First-principles data

formula	space group	system	experiment	functional	remark	result
Mn3CrGe4	R3	-	-	DFT-r2SCAN	-	magnetic moment 1.15 Bohr magnetons per atom
ordered Ge0.5Sn0.5O	P4mm	-	-	rev-vdW-DF2	-	bulk modulus B 44 GPa
NiCoGeSi	Pm	-2.4% uniaxial strain along [100]	-	RPBE	-	V/N 13.1 Å³/atom
Zn6MnV	P4/mmm	-1.6% biaxial strain in the (001) plane	-	DFT-PBEsol	doubtful	strain perpendicular to the (001) plane 1.596 %
ordered CdS0.5Se0.5	R-3m	-0.8% biaxial strain in the (0001) plane	-	PET-OMat-S (machine-learned potential)	-	V/N 22.1 Å³/atom
Ga2AlN2As	P3m1	on the lattice of Ga2AlN2P	-	r²SCAN+D3(BJ)	-	DOS within ~0.4 eV of EF 0.088 states/eV per atom
ordered Hf0.5Zr0.5O2	Pmmn	-1% uniaxial strain along [100]	-	AM05	doubtful	directionally averaged hole effective mass (harmonic mean) 1.121 m0
Sn2PbBaO6	Cm	-	-	DFT-PBEsol	doubtful: it relaxed to a cell whose proportions differ from the given one's by over 8%	V/N 13.8 Å³/atom
antiperovskite Ca3PbO	Pm-3m	-	-	PBE+D3	-	bulk modulus B 54 GPa
wurtzite LaN	P63mc	-	LaN (Fm-3m): volume 18.50 Å³/atom (diffraction)	DFT-r2SCAN	-	V/N 21.9 Å³/atom
ordered GeTe0.5Se0.5	-	two-dimensional structure	-	DFT (LDA)	-	directionally averaged hole effective mass (harmonic mean) 0.258 m0
h-BN	-	+1.12% shear strain between [1-100] and [11-20]	unstrained BN (P63/mmc): optical gap 5.96 eV (luminescence excitation)	PBE0@PBE	-	calculated band gap 5.52 eV
W2Cr2V2Si5	Ibam	-	-	DFT-PBE	-	V/N 13.2 Å³/atom
HfSnO4	P21/c	-	-	DFT-r2SCAN	-	V/N 12.3 Å³/atom
ZnBeCd4Se2Te4	P3m1	-	-	PET-OMAD-S (machine-learned potential)	-	formation energy per atom -0.38 eV/atom
zinc-blende NbN	F-43m	-	-	PET-MAD-S 1.6 (machine-learned potential)	-	relative energy E_rel (reference: I41md structure) 448.7 meV per atom
Pb3Ba	R-3m	-1% uniaxial strain along [0001]	-	DFT (LDA)	-	DOS within ~0.4 eV of EF 0.475 states/eV per atom; E(ε) − E(0) 0.716 meV per atom; tension-positive uniaxial stress -0.686 GPa
3R-InCuO2	-	-0.5% biaxial strain in the (10-10) plane	unstrained InCuO2 (R-3m): volume 13.60 Å³/atom (diffraction)	DFT-PBEsol	-	V/N 13.6 Å³/atom
ZB GaAs	-	-	shear modulus 46.6 GPa, Young's modulus 116 GPa, C11 118.1 GPa, C12 53.72 GPa (zincblende, single crystal, 298 K, adiabatic), C44 59.4 GPa (zincblende, single crystal, pure)	DFT-r2SCAN	-	G_VRH 46.12 GPa; VRH-averaged elastic modulus E 114.2 GPa; c11 116.0 GPa; c12 50.88 GPa; c44 58.22 GPa
BaPbTi2O6	Pmm2	+0.8% biaxial strain in the (010) plane	-	DFT-PBEsol	-	lattice constant a 3.965 Å; b-axis lattice constant 7.815 Å; c 4.123 Å; D_calc 6.970 g/cm3; avg. NN distance rNN 2.041 Å; minimum first-shell distance around Pb 2.509 Å
AlNiMn	P63/mmc	+1% uniaxial strain along [1-100]	-	revPBE	-	DOS within ~0.2 eV of EF 0.644 states/eV per atom; spin polarization around the Fermi energy -42.47 %; highest spin moment of any atom 3.012 μB
Mn2Pt3Ni3	P63/mmc	-	-	DFT-PBE	-	lattice constant a 5.372 Å; c 8.604 Å
Cr2Te3	R-3	-	CrTe1.5 (alloy, P-31c): saturation moment per atom 0.72 μB (5 K, magnetisation isotherm)	DFT (LDA)	-	magnetic moment 1.21 Bohr magnetons per atom
HfTaC2	Cm	-3% biaxial strain in the (001) plane	-	DFT (LDA)	-	DOS within ~0.4 eV of EF 0.254 states/eV per atom